* W4SSe7 in P3m1, +2.4% biaxial strain in the (0001) plane: DFT (r2SCAN) electron band mass 0.45 m_e
* DyYV2O8 in I-4, on the lattice of YInV2O8: DFT (r2SCAN) net spin moment 0.42 μB per atom
* beta-CoGa: DFT (PBEsol) (remark: without LO-TO splitting) ω$_{max}$(Γ) 245 cm⁻¹
* PbGeCSi in R3m: SevenNet-l3i5 (machine-learned potential) K$_0$ 77 GPa
* beta-quartz SiO$_2$: WC (remark: doubtful: it includes the strain energy of another functional's geometry) energy relative to the C2/c phase 5.52 meV/atom
* Ge2Al2S5 in P-3m1: RPBE (remark: doubtful: it includes the strain energy of another functional's geometry) enthalpy of formation -0.52 eV per atom
* MoAlN2 in P4/mmm: PET-OMAD-S (machine-learned potential) K$_0$ 313 GPa
* TiTaMo$_2$ in Fm$\bar{3}$m: DFT (PBE) atomic volume 16.4 Å3/atom
* WN in P6$_3$mc: PET-MAD-S 1.6 (machine-learned potential) Voigt–Reuss–Hill shear modulus 82.46 GPa, polycrystalline Young's modulus (Hill) 223.8 GPa, single-crystal elastic constant C11 342.9 GPa, single-crystal elastic constant C12 128.9 GPa, single-crystal elastic constant C13 261.0 GPa, single-crystal elastic constant C33 608.9 GPa [experimental value: WN (phase not stated): Young's modulus 390 GPa (single crystal)]
* TiSiO4 in I41md: rigid-ion Morse (force field) (remark: without LO-TO splitting) ω$_{max}$(Γ) 983 cm⁻¹
* IrMoO5 in Pmma: DFT (PBEsol) atomic volume 11.4 Å3/atom
* ordered Sn$_{0.5}$Ge$_{0.25}$Si$_{0.25}$ in Pmm2: DFT (PBEsol) atomic volume 27.6 Å3/atom
* Te in Pm-3m, at 2 GPa: DFT (r2SCAN) atomic volume 31.4 Å3/atom [experimental value: Te (P3121) at ambient pressure: volume 34.00 Å³/atom (diffraction)]
* Al$_3$P$_2$As in P3m1: PW91 electron band mass 0.32 m_e
* ordered W$_{0.75}$Mo$_{0.25}$C in Amm2: DFT (PBE) longest W–neighbour distance in the first coordination sphere 2.207 Å
* TlInAsBr in Fmmm: DFT (PBE) average DOS within approximately ±0.2 eV of the Fermi level 0.167 states/eV per atom
* PbMgS2 in R3m: DFT (PBE) theoretical density 4.288 g/cm^3, mean nearest-neighbour distance 2.599 Å, a 4.134 Å, lattice constant c 46.41 Å, average nearest-neighbor distance at the 4-coordinate Mg site 2.492 Å
* LiNbCl$_6$ in R$\bar{3}$, under uniaxial strain of -2.4% in the [0001] direction, other dimensions fixed: DFT (LDA) hole eff. mass (directional harmonic avg.) 0.857 m_e
* KNbO3 in P4mm, -0.75% uniaxial strain along [110]: WC calculated minimum direct band gap 2.280 eV
* 2H-AlP: DFT (PBEsol) calculated minimum direct band gap 2.313 eV [experimental value: AlP (zincblende, F-43m): smallest direct gap 3.63 eV (at zone centre, extrapolated to 0 K)]
* ordered In$_{0.5}$Ga$_{0.5}$Sb in P3m1: DFT (PBE) (remark: without LO-TO splitting) ω$_{max}$(Γ) 195 cm⁻¹
* Ni3AgAl4 in Cmmm, +1.5% biaxial strain in the (001) plane: DFT (PBEsol) a 6.152 Å, unit-cell parameter b 12.01 Å, lattice constant c 2.796 Å, theoretical density 6.298 g/cm^3, mean nearest-neighbour distance 2.544 Å, smallest first-neighbour distance of nickel 2.514 Å
* VMoS2Se2 in P-6m2, +1.6% biaxial strain in the (0001) plane: PBE+D3(BJ) average DOS within approximately ±0.2 eV of the Fermi level 0.207 states/eV per atom, electron spin polarization in an energy window around E$_F$ -20.15 %, maximum local spin moment 0.855 μB, strain energy 6.043 meV/atom, average of the two in-plane principal stresses (tension taken as positive) 3.362 GPa
* ordered NbMoSe$_{2.5}$S$_{0.5}$ in Pm: r²SCAN+rVV10 average DOS within approximately ±0.2 eV of the Fermi level 0.393 states/eV per atom